{"compound": "PtGeSe", "space_group": "P2_13, No. 198", "method": "GGA-PBEsol", "formation energy [eV atom⁻¹]": -0.58}
{"compound": "LaScAg2Cd2P4", "space_group": "P3m1, No. 156", "system": "1:1 superlattice", "method": "BEEF-vdW", "average volume per atom [Å³/atom]": 21.5}
{"compound": "ordered Mg0.5Cd0.5Te0.5Se0.5", "space_group": "Cm, No. 8", "system": "2:2 superlattice", "method": "r²SCAN", "electronic density of states near the Fermi level (within about 0.4 eV) [states/eV per atom]": 0.073}
{"compound": "Ba2ZrPbO6", "space_group": "C2/m, No. 12", "method": "HSE", "lattice constant a [Å]": 10.34, "b-axis lattice constant [Å]": 5.968, "c lattice constant [Å]": 5.985, "density ρ [g cm⁻³]": 7.380, "average nearest-neighbor distance [Å]": 2.229, "interaxial angle β in the conventional cell [°]": 125.4}
{"compound": "Ta4ReWMn2", "space_group": "Pmm2, No. 25", "method": "LDA", "electronic density of states near the Fermi level (within about 0.4 eV) [states/eV per atom]": 0.512}
{"compound": "Ac2H2ClFI2", "space_group": "R3m, No. 160", "system": "1:1 superlattice", "method": "rVV10", "calculated energy gap [eV]": 2.68}
{"compound": "LaYIr2AlGa2", "space_group": "Cm, No. 8", "system": "1:1 superlattice", "method": "r²SCAN", "density ρ [g cm⁻³]": 9.296, "average nearest-neighbor distance [Å]": 2.677, "lattice constant a [Å]": 10.33, "b-axis lattice constant [Å]": 4.149, "c lattice constant [Å]": 7.230, "interaxial angle β in the conventional cell [°]": 116.2}
{"compound": "bcc Ta", "method": "GGA-PBEsol", "average volume per atom [Å³/atom]": 17.7, "expt.": "volume 18.06 Å³/atom (diffraction)"}
{"compound": "PdTeSe", "space_group": "P3m1, No. 156", "system": "1:1 superlattice", "method": "r2SCAN+D3(BJ)", "Debye characteristic temperature from elastic data [K]": 191.0, "expt.": "PdTeSe (alloy, CdI2-type 1T, Se/Te disordered, P-3m1): Debye temperature 213 K (calorimetric, specific heat)"}
{"compound": "Ba2Ag2In", "space_group": "Immm, No. 71", "method": "r²SCAN", "electronic density of states near the Fermi level (within about 0.4 eV) [states/eV per atom]": 0.584}
{"compound": "VZnCd2", "space_group": "P4/mmm, No. 123", "method": "RPA@r2SCAN", "remark": "doubtful: it includes the strain energy of another functional's geometry", "formation energy [eV atom⁻¹]": 0.13}
{"compound": "Y4Ru2Zn2BC", "space_group": "P4/mmm", "system": "1 + 1 superlattice", "method": "r²SCAN", "formation energy [eV atom⁻¹]": -0.42}
{"compound": "CoAlGe", "space_group": "P4/nmm, No. 129", "method": "PBEsol+DMFT", "calculated energy gap [eV]": 0.00}
{"compound": "MgYCuAsP", "space_group": "P3m1", "system": "1 + 1 superlattice", "method": "r²SCAN", "formation energy [eV atom⁻¹]": -1.02}
{"compound": "Al3Ga3N3P2As", "space_group": "Pm, No. 6", "system": "1:1 superlattice", "method": "r²SCAN", "average volume per atom [Å³/atom]": 15.3}
{"compound": "RhAuCd4", "space_group": "P4/mmm, No. 123", "method": "PET-MAD-S 1.6 (machine-learned potential)", "B0 [GPa]": 73}
{"compound": "YNi2SiGe", "space_group": "Pma2, No. 28", "system": "2:2 superlattice", "method": "r2SCAN+rVV10", "average volume per atom [Å³/atom]": 15.1}
{"compound": "Cd2C3", "space_group": "C2/m, No. 12", "method": "r²SCAN", "median optical transition energy [eV]": 4.442}
{"compound": "Ba2LiCuAs2", "space_group": "Amm2", "system": "2 + 2 superlattice", "method": "LDA", "remark": "doubtful: it includes the strain energy of another functional's geometry", "formation energy [eV atom⁻¹]": -0.76}
{"compound": "Pd4Ag2ZnHg", "space_group": "P4/mmm", "system": "1 + 1 superlattice", "method": "GGA-PBEsol", "formation energy [eV atom⁻¹]": -0.23}
{"compound": "PtNi4", "space_group": "I4/m, No. 87", "method": "LDA", "magnetization M [μB per atom]": 0.58}
{"compound": "ordered Sr0.5Ca0.5GeN", "space_group": "P4mm, No. 99", "system": "1:1 superlattice", "method": "optB88-vdW", "electronic density of states near the Fermi level (within about 0.4 eV) [states/eV per atom]": 0.188, "Voigt–Reuss–Hill shear modulus [GPa]": 38.84, "aggregate Young's modulus Y (VRH) [GPa]": 97.94, "highest Gamma-point phonon wavenumber of the calculated cell [cm-1]": 688.9, "Poisson's ratio (Hill)": 0.261, "vL (polycrystal) [km s⁻¹]": 5.093}
{"compound": "Nb2V2CrMoAl2", "space_group": "Pmn2_1, No. 31", "system": "2:2 superlattice", "method": "r²SCAN", "formation energy [eV atom⁻¹]": -0.11}
{"compound": "ScTe", "space_group": "P6_3/mmc, No. 194", "method": "r2SCAN+D3(BJ)-ATM", "electronic density of states near the Fermi level (within about 0.4 eV) [states/eV per atom]": 0.639}